crystal  symmetry  system  theory  remark  result  lab value
MgSn₅O₆  #99  -  SevenNet-0+D3(BJ) (machine-learned potential)  -  Voigt–Reuss–Hill shear modulus 11.85 GPa; E_VRH 30.67 GPa; single-crystal elastic constant C11 82.98 GPa; single-crystal elastic constant C12 67.06 GPa; single-crystal elastic constant C13 2.52 GPa; single-crystal elastic constant C33 15.40 GPa  -
HfZr3O8  P-4m2  -2.4% biaxial strain in the (001) plane, other dimensions held  SevenNet-0 (machine-learned potential)  -  E_strained − E_unstrained 22.61 meV atom⁻¹; mean in-plane normal stress in the tension-positive convention -13.32 GPa  -
Ge₆SiC₅  #8  -  vdW-DF-cx  doubtful: it includes the strain energy of another functional's geometry  E_f 0.72 eV atom⁻¹  -
LiBiPb₂O₆  #146  -  GLLB-SC  -  hole eff. mass (directional harmonic avg.) 2.287 m0  -
beta-brass (CuZn)  #221  -  GGA-PBEsol  -  volume per atom 12.2 Å³ per atom  volume = 12.77 Å³/atom (diffraction)
WC-type molybdenum mononitride  -  +2% uniaxial strain along [1-100], other dimensions held  PET-MAD-S 1.6 (machine-learned potential)  without LO-TO splitting  highest optical phonon frequency at Γ 395 cm-1  -
Nb₂S₅  #55  -  LDA  doubtful: it includes the strain energy of another functional's geometry  E_f -0.71 eV atom⁻¹  -
Hf₅ZrN₆  #164  -  PET-OMat-S (machine-learned potential)  without LO-TO splitting  highest optical phonon frequency at Γ 513 cm-1  -
Si6C5Ge  P3m1  -  GGA-PBE  -  DOS within ~0.4 eV of EF 0.141 states/eV per atom  -
ordered Zr₀.₅Ti₀.₅Si  #11  -1% biaxial strain in the (100) plane  GGA-PBE  -  DOS within ~0.2 eV of EF 0.314 states/eV per atom; E_strained − E_unstrained 3.312 meV atom⁻¹; mean in-plane normal stress in the tension-positive convention -3.152 GPa  -
Cs₂PtCl₆ (cesium chloroplatinate)  #225  +1.5% uniaxial strain along [001]  r²SCAN  without LO-TO splitting  highest optical phonon frequency at Γ 331 cm-1  unstrained Cs2PtCl6 (Fm-3m): highest zone-centre phonon = 335 cm⁻¹ (powder, Raman)
K2NiF4-type Sr₂HfO₄  -  -  GGA-PBE  -  volume per atom 15.5 Å³ per atom  -
Ba₃HfTi₂O₉  #25  +1.6% uniaxial strain along [010]  r²SCAN  -  lattice constant a 4.046 Å; length of lattice vector b 12.27 Å; unit-cell parameter c 4.110 Å; mass density 6.759 g/cm³; mean NN distance 2.130 Å; shortest O–X distance (X in the first shell) 1.837 Å  -
Zn₃S₂Se  #156  +2.4% biaxial strain in the (11-20) plane  GGA-PBE  -  volume per atom 22.0 Å³ per atom  -
HfBiCl  -  2D sheet, +1% biaxial strain in its plane  PET-OMat-S (machine-learned potential)  -  minimum optical phonon frequency ω_min at the Γ point (imaginary modes negative) 36.89 cm-1  -
hexagonal tungsten mononitride  #187  -0.5% biaxial strain in the (11-20) plane  GGA-PBE  -  DOS within ~0.2 eV of EF 0.492 states/eV per atom; Fermi-surface average of vF 7.245 10⁵ m/s; E_strained − E_unstrained 1.321 meV atom⁻¹; mean in-plane normal stress in the tension-positive convention -4.147 GPa  -
Sr₂FeTaO₆  #123  -  SevenNet-l3i5 (machine-learned potential)  -  Voigt–Reuss–Hill shear modulus 87.38 GPa; E_VRH 219.7 GPa; Poisson's ratio (Voigt–Reuss–Hill average) 0.257; longitudinal sound velocity vl (polycrystalline) 6.438 km/s; vt (polycrystal) 3.681 km/s; Debye temperature derived from elastic moduli 516.8 K  -
GaTaCl8  P2  -  PBEsol0  -  calculated direct gap Eg,dir 4.692 eV  -
alpha-aluminium fluoride  #167  -  GGA-PBEsol  -  calculated direct gap Eg,dir 7.460 eV  band gap = 11.0 eV (approximate value)
KMgSb  #129  -  GGA-PBE  -  volume per atom 32.6 Å³ per atom  volume = 31.65 Å³/atom (diffraction)
HgZn7Te8  Pm  +1.5% biaxial strain in the (010) plane  PET-OMat-S+D3(BJ) (machine-learned potential)  -  E_strained − E_unstrained 3.297 meV atom⁻¹; mean in-plane normal stress in the tension-positive convention 1.230 GPa  -
Al3P2As  P3m1  +0.8% biaxial strain in the (0001) plane  GFN1-xTB (tight binding)  -  volume per atom 21.7 Å³ per atom  -
TlInAsBr  #69  +2% biaxial strain in the (100) plane, other dimensions held  GGA-PBEsol  -  mean NN distance 2.862 Å; shortest As–X distance (X in the first shell) 2.648 Å; distance from As to its farthest first-shell neighbor 2.648 Å  -
beta1-trinickel silicide  -  +3.6% biaxial strain in the (111) plane, other dimensions held  GGA-PBEsol  -  minimum optical phonon frequency ω_min at the Γ point (imaginary modes negative) 164.7 cm-1  -